{"formula": "AlB₃N₄", "sg": "P3m1", "case": "(11-20) facet, 6.8 Å thin film", "xc": "DFT (PBE)", "EA [eV]": 3.12}
{"formula": "MoP", "sg": "P-6m2", "case": "(11-20) surface, 11.2 Å film", "xc": "DFT (r2SCAN)", "mean density of states in a window of roughly ±0.2 eV centred on E_F [states/eV per atom]": 0.655}
{"formula": "trigonal tellurium", "sg": "P3₁21", "xc": "DFT (PBEsol)", "volume [Å³/atom]": 32.0, "measured": "volume = 34.00 Å³/atom (diffraction)"}
{"formula": "Ga₃AlN₄", "sg": "Amm2", "case": "neutral N monovacancy (next to 4 Ga), periodic cell with 32 atoms", "xc": "DFT (LDA)", "remark": "doubtful", "total spin magnetic moment of the cell [μB]": 0.137, "largest on-site spin moment [μB]": 0.017}
{"formula": "TlAs", "sg": "F-43m", "case": "(110) facet, 13.5 Å thin film", "xc": "DFT (r2SCAN)", "remark": "doubtful: it includes the strain energy of another functional's geometry", "γ_surf [J/m2]": 0.37}
{"formula": "Sr₂ZrTiO₆", "sg": "I4/m", "xc": "LDA+U", "calculated minimum direct energy gap [eV]": 2.997}
{"formula": "MnCoPd₂", "sg": "Pmmm", "case": "(110) facet, 4.4 Å thin film", "xc": "DFT (PBE)", "mean density of states in a window of roughly ±0.2 eV centred on E_F [states/eV per atom]": 1.030, "spin polarization near the Fermi level [%]": -61.85, "largest on-site spin moment [μB]": 3.959}
{"formula": "MgCd₂SeTe₂", "sg": "P3m1", "xc": "hybrid DFT (HSE06)", "calculated largest energy gap near the Fermi level [eV]": 1.377, "calculated HOMO-LUMO gap [eV]": 1.377}
{"formula": "MgZn₂S₃", "sg": "Cc", "xc": "DFT (PBEsol)", "remark": "doubtful: it includes the strain energy of another functional's geometry", "ΔH_f [eV atom⁻¹]": -1.01}
{"formula": "PbGe", "sg": "F-43m", "case": "neutral Pb vacancy, 32-atom cell, Pb-rich", "xc": "DFT (PBE)", "remark": "doubtful", "energy of formation [eV]": 0.85}
{"formula": "Zn2SSe", "sg": "R3m", "case": "(11-20) surface, 7.8 Å film", "xc": "SevenNet-l3i5 (machine-learned potential)", "γ_surf [J/m2]": 0.38}
{"formula": "Cu2InAlO4", "sg": "P-3m1", "xc": "hybrid DFT (HSE06)", "calculated minimum direct energy gap [eV]": 3.353}
{"formula": "WSeTe", "sg": "P6₃mc", "case": "sheet, 2-layer", "xc": "rev-vdW-DF2", "remark": "doubtful", "valence band maximum below the vacuum level [eV]": 5.53}
{"formula": "SrCu₂As₂", "sg": "I4/mmm", "xc": "DFT (PBEsol)", "volume [Å³/atom]": 18.6}
{"formula": "B₂NP", "sg": "P3m1", "case": "(11-20) facet, 8.7 Å thin film", "xc": "DFT (PBE)", "calculated minimum direct energy gap [eV]": 1.023}
{"formula": "zinc blende boron phosphide", "case": "(110) facet, 7.9 Å thin film", "xc": "DFT (LDA)", "average nearest-neighbor distance ⟨d_NN⟩ [Å]": 1.905, "slab thickness d between the centres of the outermost atoms [Å]": 6.628, "shortest interatomic contact [Å]": 1.877}